Computed values

Within r²SCAN, Y2RuB6 [Pbam] is found to have a calculated energy gap of 0.00 eV.
Within r²SCAN, Sr2PdPt3Sn4 [P-4m2] is found to have a calculated energy gap of 0.00 eV.
TaNi2Se2S [P21/m] was studied in r2SCAN+rVV10, where its calculated energy gap equals 0.00 eV.
Ag2HgGeTe2S2 [Fmm2] was studied in GW (G0W0@HSE06), where its calculated energy gap equals 0.68 eV.
Within HSE, HgWCl4 [P-1] is found to have a calculated energy gap of 2.25 eV.
Ca2Ir3Si5 [C2/c] was studied in r²SCAN, where its calculated energy gap equals 0.00 eV.
Within r2SCAN+rVV10, C17H16ClNO [P21] is found to have a calculated energy gap of 3.22 eV.
Fe3Pt12Zn [P4/mmm] was studied in r²SCAN, where its calculated energy gap equals 0.00 eV.
Within HSE, BaLaNiO4 [I4mm] is found to have a calculated energy gap of 0.00 eV.
C15H8F2O [Pmn21] was studied in HSE, where its calculated energy gap equals 3.61 eV.
LiH2AsO4 [Pna21] was studied in HSE, where its calculated energy gap equals 6.30 eV.
Li2CdSiS4 [Pmn21] was studied in HSE, where its calculated energy gap equals 3.87 eV. In experiments on it, the band gap is 3.76 eV.
Within r2SCAN+rVV10, CsCdPdBr6 [C2] is found to have a calculated energy gap of 0.69 eV.
Ca2BiMnO6 [Cmc21] was studied in HSE, where its calculated energy gap equals 3.00 eV.
Within HSE, K2NaOI [P4/mmm] is found to have a calculated energy gap of 2.58 eV.
Rh2CuAl3 [P4/mmm] was studied in r²SCAN, where its calculated energy gap equals 0.00 eV.